Formula & Symmetry & System & Method & Result & experimental value \\
\hline
C4H5BrClN3 & P-1, #2 & (001) biaxial strain, ε = +4.5% & HSE06+D3 & calculated smallest direct gap 3.741 eV; energy relative to the unstrained cell 1.081 meV/atom; mean in-plane stress, positive in tension 0.441 GPa & - \\
C2Cl4N3P & Cmcm & +1.5% biaxial strain in the (010) plane & HISS & calculated smallest direct gap 5.500 eV & - \\
Pb2HgS2Br2 & C2/m & on the lattice of Pb2HgS2I2 & HSE06 & calculated smallest direct gap 3.142 eV & - \\
Se & Cmme, #67 & - & TASK & calculated smallest direct gap 1.588 eV & Se (P3221): smallest direct gap 1.95 eV (at an unstated temperature) \\